First-principles data

Q: What does PET-OMat-S+D3(BJ) (machine-learned potential) give for GaIn3Se3S (P3m1) (remark: without LO-TO splitting)?
A: The highest zone-center phonon is 272 cm-1.

Task: estimate the PET-OMat-S (machine-learned potential) result for AlYN2 (Pm) (remark: without LO-TO splitting).
Answer: highest zone-center phonon 676 cm-1

Task: estimate the PET-MAD-S 1.6 (machine-learned potential) result for InBa2SbO6 (P4/mmm) (remark: without LO-TO splitting).
Answer: highest zone-center phonon 704 cm-1

Task: estimate the DFT (LDA) result for rhombohedral GeSe (R3m) (remark: without LO-TO splitting).
Answer: highest zone-center phonon 125 cm-1
As measured, GeSe (gamma, hexagonal layered, P63mc) has a highest zone-centre phonon of 269 cm⁻¹ (Raman spectroscopy).

Q: What does PET-MAD-S 1.6 (machine-learned potential) give for ordered Ga0.5Al0.5P (R3m) (remark: without LO-TO splitting)?
A: The highest zone-center phonon is 435 cm-1.

Q: What does DFT (PBE) give for zinc-blende InAs (F-43m) (remark: without LO-TO splitting)?
A: The highest zone-center phonon is 200 cm-1.
Experimentally, InAs (F-43m) has a highest zone-centre phonon of 217.3 cm⁻¹ (zinc blende, 300 K, Raman).

Task: estimate the PET-OMat-S (machine-learned potential) result for Cu2Co (Fm-3m) (remark: without LO-TO splitting).
Answer: highest zone-center phonon 249 cm-1

Task: estimate the MACE-MPA-0 (machine-learned potential) result for Al5Ag (P2/m) (remark: without LO-TO splitting).
Answer: highest zone-center phonon 257 cm-1

Task: estimate the PBE+D3(BJ) result for Hf2ZrSSe5 (P3m1) (-1.6% biaxial strain in the (0001) plane) (remark: without LO-TO splitting).
Answer: highest zone-center phonon 323 cm-1

Task: estimate the DFT (PBEsol) result for PtRh (R-3m) (+0.8% isotropic strain within the (0001) plane) (remark: without LO-TO splitting).
Answer: highest zone-center phonon 232 cm-1

Task: estimate the WC result for HfTeF2 (P4/mmm) (+2% biaxial strain in the (001) plane) (remark: without LO-TO splitting).
Answer: highest zone-center phonon 356 cm-1

Q: What does DFT (PBEsol) give for ordered InP0.5As0.5 (P-4m2) (+4.5% strain along [001], no Poisson relaxation) (remark: without LO-TO splitting)?
A: The highest zone-center phonon is 276 cm-1.

Q: What does DFT (PBEsol) give for Si2GeSn (R3m) (+1.6% uniaxial strain along [1-100]) (remark: without LO-TO splitting)?
A: The highest zone-center phonon is 379 cm-1.

Q: What does PET-MAD-S 1.6 (machine-learned potential) give for Al6P5As (P3m1) (remark: without LO-TO splitting)?
A: The highest zone-center phonon is 482 cm-1.

Q: What does PET-OMAD-S+D3(BJ) (machine-learned potential) give for GaScYN3 (P3m1) (remark: without LO-TO splitting)?
A: The highest zone-center phonon is 640 cm-1.

Task: estimate the DFT (r2SCAN) result for hexagonal close-packed osmium (+2.25% (0001) biaxial strain, out-of-plane dimension fixed) (remark: without LO-TO splitting).
Answer: highest zone-center phonon 208 cm-1

Task: estimate the PBEsol+D4 result for a 2D slab of GaHO2 (remark: without LO-TO splitting).
Answer: highest zone-center phonon 1452 cm-1

Q: What does MACE-MPA-0 (machine-learned potential) give for PbTlI2Br (P4/mmm) (remark: without LO-TO splitting)?
A: The highest zone-center phonon is 91 cm-1.

Task: estimate the PET-OMat-S (machine-learned potential) result for a 2D slab of ordered SnS0.5Se0.5 (remark: without LO-TO splitting).
Answer: highest zone-center phonon 266 cm-1

Task: estimate the PET-MAD-S 1.6 (machine-learned potential) result for PdYGe (F-43m) (remark: without LO-TO splitting).
Answer: highest zone-center phonon 179 cm-1

Q: What does DFT (PBE) give for HgZn2MgSe4 (Pmm2) (-1% isotropic strain within the (001) plane) (remark: without LO-TO splitting)?
A: The highest zone-center phonon is 298 cm-1.

Task: estimate the DFT (PBEsol) result for Ca3SbN (Pm-3m) (-1% uniaxial strain along [110]) (remark: without LO-TO splitting).
Answer: highest zone-center phonon 327 cm-1

Q: What does DFT (r2SCAN) give for La2S2Te (P-3m1) (on the lattice of Nd2S2Te) (remark: without LO-TO splitting)?
A: The highest zone-center phonon is 276 cm-1.

Q: What does DFT (r2SCAN) give for ZnSiO3 (C2/m) (+2% uniaxial strain along [010]) (remark: without LO-TO splitting)?
A: The highest zone-center phonon is 927 cm-1.

Q: What does MACE-MPA-0 (machine-learned potential) give for Cu5SnO6 (P3m1) (remark: without LO-TO splitting)?
A: The highest zone-center phonon is 473 cm-1.

Task: estimate the PET-OMat-S+D3(BJ) (machine-learned potential) result for CdK4AsP (R3m) (remark: without LO-TO splitting).
Answer: highest zone-center phonon 328 cm-1

Q: What does PBE+D3(BJ) give for tungsten disulfide (WS2) (P63/mmc) (+2% isotropic strain within the (0001) plane) (remark: without LO-TO splitting)?
A: The highest zone-center phonon is 428 cm-1.
When WS2 (P63/mmc) is measured, the highest zone-centre phonon is 438 cm⁻¹ (at 300 K, by infrared reflectance, on a pressed pellet).

Q: What does MEAM (force field) give for Ni6FeCo (Fm-3m) (remark: without LO-TO splitting)?
A: The highest zone-center phonon is 305 cm-1.

Task: estimate the DFT (PBE) result for NaFeAs (P4/nmm) (remark: doubtful; without LO-TO splitting).
Answer: highest zone-center phonon 297 cm-1
Experiment gives it a highest zone-centre phonon of 281 cm⁻¹ (single crystal, polarised Raman scattering).

Q: What does PET-OMat-S (machine-learned potential) give for AlIn2N2As (P3m1) (remark: without LO-TO splitting)?
A: The highest zone-center phonon is 553 cm-1.

Q: What does DFT (PBE) give for KScNb2O6 (P4/mmm) (remark: without LO-TO splitting)?
A: The highest zone-center phonon is 755 cm-1.

Q: What does rev-vdW-DF2 give for Ca2Rb2Cl5Br (Cmmm) (remark: without LO-TO splitting)?
A: The highest zone-center phonon is 284 cm-1.